Computed values

| Compound | Space group | System | Theory | Remark | Result | measured |
|---|---|---|---|---|---|---|
| Si5C3 | Amm2 | - | AM05 | - | electronic DOS in a window of about ±0.2 eV centered on the Fermi energy 0.252 states/eV per atom | - |
| CaZnOS | P63mc | - | DFT-PBEsol | - | lowest optical phonon frequency at Γ (imaginary shown as negative) 68.62 cm-1 | - |
| RuSeF | P3m1 | lattice fixed to that of RuSF | DFT-HSE06 | - | theoretical energy band gap 1.31 eV | - |
| Ti6Al2P | P-62m | - | DFT-r2SCAN | - | D_calc 4.243 g/cm³; ⟨dNN⟩ 2.614 angstrom; a-axis lattice constant 7.145 angstrom; cell parameter along the c axis 3.295 angstrom; average nearest-neighbor distance at the 9-coordinate Al site 2.740 angstrom | - |
| Ga2AlP2As | P-3m1 | lattice fixed to that of In2AlP2As | DFT (LDA) | - | electronic DOS in a window of about ±0.2 eV centered on the Fermi energy 0.509 states/eV per atom | - |
| SnZrSiGeO7 | P1 | - | HSE03 | - | cell volume per atom 13.3 Å³/atom | - |
| Zr2Tl | I4/mmm | - | optB88-vdW | - | electronic DOS in a window of about ±0.2 eV centered on the Fermi energy 1.006 states/eV per atom; Fermi-surface average of vF 3.243 10⁵ m/s | - |
| ordered Sc0.75In0.25N | Cmmm | +3% equibiaxial strain in (001) | DSH | - | theoretical energy band gap 1.90 eV | - |
| ordered Cu3Sn0.5Ge0.5 | P-6m2 | - | SevenNet-0 (machine-learned potential) | - | ΔHf 0.01 eV/atom | - |
| MgLa2SnO6 | R-3 | +1.6% uniaxial strain along [0001] | DFT-HSE06 | - | cell volume per atom 13.0 Å³/atom | - |
| Nb5Sn | Cmmm | - | HISS | - | theoretical energy band gap 0.00 eV | - |
| V5Cu | Cmmm | - | DFT-HSE06 | - | ΔHf 0.10 eV/atom | - |
| anti-CdI2-type tantalum hemicarbide | - | +3.6% [11-20]/[1-100] shear strain | DFT-r2SCAN | - | lowest optical phonon frequency at Γ (imaginary shown as negative) 114.7 cm-1 | - |
| Ti3C | Cmcm | - | optB86b-vdW | doubtful: it includes the strain energy of another functional's geometry | ΔHf -0.41 eV/atom | - |
| zinc-blende cadmium selenide | - | uniaxial [110] strain of -1% | WC | - | cell volume per atom 28.0 Å³/atom | unstrained CdSe (P63mc): volume 28.05 Å³/atom (diffraction) |
| Cs2MgGeCl6 | Fm-3m | lattice fixed to that of Cs2CdGeCl6 | vdW-DF3-opt2 | without LO-TO splitting | highest Γ-point phonon frequency 251 cm-1 | - |